Computed values

| crystal | symmetry | system | experimental value | theory | remark | result |
|---|---|---|---|---|---|---|
| TiPd14Sn | No. 123 | neutral titanium-on-palladium antisite defect (site 3 of 5), 32-atom cell | - | DFT-PBEsol | - | DOS within ~0.4 eV of E_F 0.885 states/eV per atom |
| Ni3Cu2 | No. 166 | - | - | DFT (r2SCAN) | - | atomic volume 10.9 Å3/atom |
| Ga5AlP2As4 | No. 25 | germanium substituting for gallium (site 4 of 5), 1 in 10 | - | DFT (r2SCAN) | - | energy of substitution 1.80 eV |
| Cs2SeO4 | No. 69 | - | Cs2SeO4 (Pnma): volume = 21.71 Å³/atom (diffraction) | DFT-PBEsol | - | atomic volume 17.2 Å3/atom |
| (110)-oriented Ta4MoCr surface | No. 123 | 11.2 Å film | - | hybrid DFT (HSE06) | doubtful: it includes the strain energy of another functional's geometry | surface formation energy 2.75 J/m^2 |
| Ba2FeTaO6 | No. 225 | - | - | DFT (LDA) | not the ground state; doubtful: the moment doesn't fit the electron count, so bands are partly filled on this k-mesh | largest atomic spin magnetic moment 3.915 μB |
| TaMo3CN | No. 44 | - | - | MS-PBEl | - | DOS within ~0.2 eV of E_F 0.388 states/eV per atom |
| SrPtAuSn2 | No. 129 | - | - | BLYP | doubtful | DOS within ~0.2 eV of E_F 0.399 states/eV per atom |
| K2PbGe2Se4 | C2/m | - | - | DFT (r2SCAN) | - | formation energy per atom -0.75 eV per atom |
| (110)-oriented ZrTiPd2 surface | No. 123 | 13.0 Å film | - | DFT (LDA) | doubtful: it includes the strain energy of another functional's geometry | surface formation energy 1.83 J/m^2 |
| CuInTe2 | I-42d | Pb substituting for Cu, 1 in 8 | - | PET-OMat-S (machine-learned potential) | - | energy of substitution 0.71 eV |
| In7GaP6As2 | No. 156 | lead substituting for indium (site 7 of 7), 1 in 21 | - | DFT (r2SCAN) | doubtful | energy of substitution 1.53 eV |
| (100)-oriented VIr5 surface | No. 65 | 7.6 Å film | - | r2SCAN+SOC | - | electron work function 5.25 eV |
| Hf2Si | No. 140 | - | - | DFT (LDA) | - | DOS within ~0.4 eV of E_F 0.479 states/eV per atom |
| Y2CI2 | R-3m | sheet, 1 layer | - | HSEsol | - | EA 4.52 eV |
| Cr23C6 | No. 225 | zirconium substituting for chromium (12-fold site), 1 in 23 | - | HSEsol | - | DOS within ~0.4 eV of E_F 0.482 states/eV per atom |